Crystal; Symmetry; System; Functional; Remark; V/N [A^3/atom]; measured
La4AuO4I3; Amm2; -; r2SCAN+rVV10; -; 24.2; -
Ba2AgAl; R3m; -; r2SCAN+rVV10; -; 40.8; -
Ba2Ta11Nb4O32; R-3; random alloy; r2SCAN; -; 12.8; -
AgV2(P2O7)2; P-1; -; r2SCAN; -; 12.2; -
Na2TeBr6; R-3; -; r2SCAN+rVV10; -; 30.6; -
β-PbO; -; -; r2SCAN+rVV10; -; 19.2; volume 19.22 Å³/atom (diffraction)
rutile SnO2; P42/mnm; -; r2SCAN; -; 12.1; volume 11.97 Å³/atom (diffraction)
In6S7; P21/m; -; r2SCAN; -; 23.4; volume 22.86 Å³/atom (diffraction)
Cu5Sn2S7; C2; -; r2SCAN; -; 19.5; volume 19.59 Å³/atom (293 K, diffraction)
BaCaIr2Si2; P4mm; -; r2SCAN+rVV10; -; 23.5; -
CaAgVO4; Pnma; -; r2SCAN; -; 13.8; volume 13.83 Å³/atom (diffraction)
IrxTi1−xO2 (x = 0.75); P42/mnm; random alloy; r2SCAN; Its Ir was calculated without spin, though such an ion may have a moment. In our three tests the state with spin was the lower, so these values may be a wrong state's; 10.6; -
HfxMo1−xO2 (x = 0.625); P21/c; random alloy; r2SCAN; -; 11.2; -
HfxTi1−xSe2 (x = 0.741); P-3m1; random alloy; r2SCAN+rVV10; -; 24.4; -
Mo1.5Co0.5B; I4/mcm; random alloy; r2SCAN; -; 11.4; -
Ag2InAlSe4; I-4; -; r2SCAN+rVV10; -; 25.9; -
CdTe1−xSx (x = 0.114); F-43m; random alloy; r2SCAN+rVV10; -; 33.3; -
CaPdAs; Pnma; -; r2SCAN; -; 21.5; -
LiPmSmZn; P4mm; -; r2SCAN; -; 25.8; -
Sr(O1−xNx)2 (x = 0.75); I4/mmm; random alloy; r2SCAN; -; 15.2; -
marcasite FeS2; -; -; r2SCAN; -; 13.5; volume 13.61 Å³/atom (diffraction)
LuxY1−xVO3 (x = 0.75); Pnma; random alloy; r2SCAN+U; -; 11.0; -
HgCdTe2; Pbcn; -; r2SCAN+rVV10; -; 33.1; -
Ba2GaAl; R3m; -; r2SCAN+rVV10; -; 39.8; -